Experiment gives unstrained TiNi (P21/m) a volume of 13.64 Å³/atom (diffraction). Within GGA-PBEsol, titanium nickelide [P4/nmm, no. 129] (+2% (001) biaxial strain) is found to have an atomic volume of 13 A^3/atom.
Within GGA-PBEsol, the Fe-Co-Pd compound Fe4CoPd5 [P4/mmm, no. 123] is found to have an atomic volume of 13 A^3/atom.
Experiment gives unstrained Si3N4 (c (cubic), Fd-3m) a band gap of 4.8 eV. beta-trisilicon tetranitride (-1.6% (0001) biaxial strain) was studied in HSE06@PBE, where its calculated bandgap energy equals 5.5 eV.
Within GGA-PBEsol, the Ni-Ag-Cu compound Ni2AgCu3 [Pm, no. 6] (-1.2% (001) biaxial strain) is found to have a longest Cu–neighbour distance in the first coordination sphere of 2.708 Å and an ε_zz (z normal to the (001) plane) of 0.929 %.
Within HSE06@PBE, B3 magnesium monosulfide (uniaxial strain ∥ [111]: +1.5%) is found to have a calculated lowest direct band-gap energy E_dir of 4.379 eV.
La6Co6As17 [I-43m] was studied in GGA-PBE, where its unit cell dimension a equals 10.65 Å.
Within GGA-PBE, the zirconium titanium nitride ZrTi7N4 [Amm2, no. 38] ([001] axis strained by -3%, remaining dimensions unchanged) is found to have a lowest ω_opt(Γ) (< 0 if imaginary) of 68.60 cm^-1.
A 2D slab of niobium(IV) sulfide was studied in GFN1-xTB (tight binding), where its density of states within about 0.2 eV of the Fermi energy equals 1.476 states/eV per atom.
the niobium tungsten molybdenum selenide NbW2MoSe8 [P3m1, no. 156] was studied in PBE+D3(BJ), where its unit cell dimension a equals 3.314 Å, its unit-cell parameter c equals 25.38 Å, its ρ equals 8.172 g/cc, its average distance from each atom to its closest neighbor equals 2.548 Å, its shortest Mo–neighbor distance in the first coordination shell equals 2.534 Å and its longest Mo–neighbour distance in the first coordination sphere equals 2.535 Å.
Within GGA-PBEsol, Sn2Si3 [Imm2] (remark: doubtful) is found to have a density of states within about 0.2 eV of the Fermi energy of 0.054 states/eV per atom.
Hf2NbN3 [I4/mmm] (+1.2% uniaxial strain along [001]) was studied in MACE-MPA-0 (machine-learned potential), where its E(ε) − E(0) equals 2.126 meV atom⁻¹ and its stress along the uniaxial loading direction (positive for tension) equals 4.832 GPa.
Within GGA-PBE, hafnium zirconate [P-4m2, no. 115] ([001] axis strained by +1.6%, remaining dimensions unchanged) is found to have an E(ε) − E(0) of 1.968 meV atom⁻¹ and a stress along the uniaxial loading direction (positive for tension) of 3.832 GPa.
the Mn-Ru-Co compound MnRu2Co [Imm2, no. 44] was studied in PET-OMat-S (machine-learned potential), where its lowest ω_opt(Γ) (< 0 if imaginary) equals -82.55 cm^-1.
Hf3Nb2CN4 [R-3m, no. 166] (applied [1-100]–[0001] shear of +3.6%) was studied in PET-OMAD-S (machine-learned potential), where its E(ε) − E(0) equals 8.698 meV atom⁻¹ and its shear stress τ equals 7.020 GPa.
Within SevenNet-0 (machine-learned potential), Hg4SSe2Te [P3m1] is found to have an atomic volume of 31 A^3/atom.
1T-hafnium(IV) sulfide (uniaxial strain ∥ [1-100]: +2%) was studied in DFT-LDA, where its orientationally averaged effective hole mass (harmonic average) equals 0.629 m0.